First-principles data

compound, space group, case, theory, theoretical band gap [eV], measured
ordered Rb0.5Na0.5HO, "Pm, #6", "uniaxial [001] strain of -3%, laterally clamped", DFT-r2SCAN, 3.20, -
PdSeS, "P2_1/c, #14", -2.4% (010) biaxial strain, B3LYP, 1.78, "unstrained PdSeS (alloy, Pbca): band gap = 0.65 eV"
ordered Rb0.5K0.5HgF3, "P4/mmm, #123", -, HSE06@PBE, 2.39, -
scandium tantalate (ScTaO4), "P-4m2, #115", lattice fixed to that of YTaO4, DFT-r2SCAN, 3.03, -